FeTaO4 [I41md]
functional: r²SCAN+U
formation energy: -2.57 eV/atom

BaSrPI [R-3m]
functional: r²SCAN
formation energy: -1.69 eV/atom

ordered Sr0.75Ca0.25B2O4 [P1], share: 50
functional: PBE0 with 50% exact exchange
band gap by PBE0 with 50% exact exchange: 11.52 eV

K2AuBi [Cmcm]
functional: PBE
net magnetic moment: 0.00 μB/atom

Li3RuZn2 [P4/mmm]
functional: r²SCAN
formation energy: -0.05 eV/atom

NiTcF6 [P21/c]
functional: r²SCAN+U
volume: 12.8 Å³/atom

W2N3 [I4/mmm]
functional: PBE
volume: 11.2 Å³/atom

MnV2O6 [C2]
functional: r²SCAN
volume: 22.9 Å³/atom
experiment: MnV2O6 (C2/m): volume 11.39 Å³/atom (diffraction)